DFT results

Crystal & Symmetry & Functional & Remark & Result & expt. \\
\hline
Sr3Fe2CoZn3As6 & Pmmn & r2SCAN & - & calculated least direct gap 0.26 eV; calculated band gap with spin-orbit coupling 0.20 eV & - \\
FeSrBa2N3 & P6_1 & r2SCAN & - & calculated least direct gap 0.19 eV & - \\
In2MgSe4 & I-4 & HSE06 & - & calculated least direct gap 2.33 eV; density 4.66 g/cm³; energy above competing phases -15 meV/atom & - \\
PrK2Cl5 & Pnma & HSE06 & 4f levels left out & calculated least direct gap 6.09 eV & - \\
MoMn3N4 & I-42m & HSE06 & - & calculated least direct gap 1.71 eV & - \\
Ba2OTe & P4/nmm & HSE06 & - & calculated least direct gap 2.61 eV & band gap 2.93 eV (single crystal, optical absorption edge) \\
WMnN2 & P6_3/mmc & HSE06 & - & calculated least direct gap 1.69 eV & - \\
WY3N5 & C2/m & r2SCAN & - & calculated least direct gap 0.94 eV & - \\